Calculated properties

Formula; Space group; Case; experimental value; Theory; Remark; Result
trigonal HfZrPtS6; P3m1, no. 156; -; -; r2SCAN+D3(BJ); -; m_e* 0.64 m_0
tetragonal Sr2Pt3ZnSb4; P-4m2, no. 115; -; -; HISS+SOC; -; theoretical band gap 0.00 eV
trigonal ZrTaSe2Te2; P-3m1, no. 164; under 2 GPa pressure; -; r2SCAN+rVV10+SOC; -; volume per atom 24.9 Å^3/atom
C15 ZrMo2; Fd-3m; -; -; DFT-LDA; -; frequency of the lowest Γ-point optical mode (negative values denote imaginary frequencies) 170.9 1/cm
monoclinic YFeIn; C2/m, no. 12; -; -; HSE; doubtful: it relaxed to a cell whose proportions differ from the given one's by over 8%; volume per atom 22.9 Å^3/atom
rhombohedral Cu6Sn; R-3m, no. 166; with the lattice vectors of Cu6Ge; -; HSE; -; density of states within about 0.2 eV of the Fermi energy 0.210 states/eV per atom
tetragonal CaTiO3; -; -0.75% [110] uniaxial strain; "unstrained CaTiO3 (perovskite, Pnma): density = 4 g/cm³ (approximate); unstrained CaTiO3 (tetragonal I4/mcm): a = 5.498, c = 7.783 Å (high-temperature phase, above 1498 K transition)"; HSE; -; "lattice constant a 5.339 Å; lattice parameter c 7.763 Å; mass per unit volume 4.080 g/cm3; mean NN distance 2.034 Å; d_min(Ca–first shell) 2.426 Å; longest Ca bond length in the first coordination shell 2.670 Å"
anti-K2NiF4-type Ca4Bi2O; -; +2.4% shear, axes [001] and [100]; -; DD-r2SCANH; -; theoretical band gap 1.58 eV
hexagonal NbCo2; P6_3/mmc, no. 194; -; -; MS0; -; net spin moment 0.90 μ_B/atom
IrNi5CuAu; Immm; -; -; GGA-PBEsol; -; "density of states within about 0.2 eV of the Fermi energy 1.484 states/eV per atom; spin polarization near E_F -27.89 %; largest atomic spin magnetic moment 0.292 μB"
orthorhombic Li8ZrSnO8; Amm2, no. 38; -; -; GW (G₀W₀@r2SCAN); -; theoretical E_g (direct) 5.877 eV
In4AlP3Sb2; I-4m2; -; -; MACE-MPA-0 (machine-learned potential); without LO-TO splitting; maximum zone-center phonon frequency (no LO-TO splitting) 308 1/cm
tetragonal Ba2CaRuSe6; I4/m, no. 87; -; -; mBEEF; -; largest atomic spin magnetic moment 0.000 μB
monoclinic SnGe5SeTe5; Cm, no. 8; +1.5% [001] uniaxial strain; -; HSE; -; theoretical band gap 0.69 eV
triclinic C8H8OS2; P-1, no. 2; (001) biaxial strain, ε = +1.5%; -; HISS; -; "theoretical E_g (direct) 3.120 eV; orientationally averaged effective hole mass (harmonic average) 3.979 m_0"
R-Nb2O5; C2/m; -1.5% biaxial strain in the (100) plane; unstrained Nb2O5 (U3O8 type): band gap = 3.3 eV; r2SCAN+rVV10; -; theoretical band gap 2.61 eV
tetragonal VNbO4; P-4m2, no. 115; -; -; r²SCAN; -; formation energy per atom -2.75 eV atom⁻¹
V3Cu; Cmmm; -; -; r²SCAN; -; "lattice constant a 3.092 Å; unit-cell parameter b 3.892 Å; lattice parameter c 8.486 Å; mass per unit volume 7.037 g/cm3; mean NN distance 2.485 Å"
tetragonal Mg4RuAu3; P4/mmm, no. 123; -; -; GGA-PBEsol; -; theoretical band gap 0.00 eV
orthorhombic Ga2BN3; Imm2, no. 44; under 5 GPa pressure; -; evGW@r2SCAN; -; theoretical band gap 4.42 eV
trigonal In2AlN3; P3m1, no. 156; -; -; DFT-LDA; -; theoretical E_g (direct) 0.391 eV
monoclinic Ca2Cu3PdGe2P2; C2, no. 5; (001) biaxial strain, ε = +1.6%; -; BEEF-vdW; -; theoretical band gap 0.00 eV
tetragonal FePt2Ni; P4/mmm, no. 123; -; -; DFT-LDA; -; net spin moment 1.11 μ_B/atom
SrHgGeSe4; Ama2; -; volume = 27.61 Å³/atom (293 K, diffraction); GGA-PBEsol; -; volume per atom 27.3 Å^3/atom